Li2SnF6 (P321), +1% biaxial strain in the (10-10) plane; evGW0@r2SCAN; calculated band gap: 10.7 eV
C6H14Cl2N2O2Zn (P-1), 6 GPa; rVV10; calculated band gap: 3.9 eV
niobium(V) oxide (C2/m); r²SCAN; calculated band gap: 3.0 eV [experimental value: Nb2O5 (phase not stated): band gap = 3.4 eV (approximate)]
Mg2CdZnO4 (magnesium cadmium zinc oxide) (P3m1), (0001) plane strained biaxially by -1.2%; evGW@r2SCAN; calculated band gap: 2.9 eV
CsTcF6 (cesium technetium fluoride) (R-3m), (0001) plane strained biaxially by +1.5%; r²SCAN; calculated band gap: 0.0 eV
Sr2SnO4 (P42/ncm), +2.4% biaxial strain in the (001) plane; HSE; calculated band gap: 4.3 eV [experimental value: unstrained Sr2SnO4 (Cmce): optical gap = 4.6 eV (roughly, at an unstated temperature, by optical absorption)]
In2CrTeO8 (Cmmm); GGA-PBEsol; calculated band gap: 0.0 eV
Al7InN8 (aluminum indium nitride) (P-3m1); HSE03; calculated band gap: 4.9 eV
Ba2SbBr (R-3m), at the lattice parameters of Ba2BiBr; HSE; calculated band gap: 1.7 eV
zinc oxide (R3m), (10-10) plane strained biaxially by -3%; PBEsol+D3; calculated band gap: 0.8 eV [experimental value: unstrained ZnO (P63mc): band gap = 3.2 eV (bulk)]
Hf2ZrTaS8 (hafnium zirconium tantalum sulfide) (P3m1), 8 GPa; r2SCAN+D3(BJ); calculated band gap: 0.0 eV
intermetallic V2WCr2 (R-3m); HSE; calculated band gap: 0.0 eV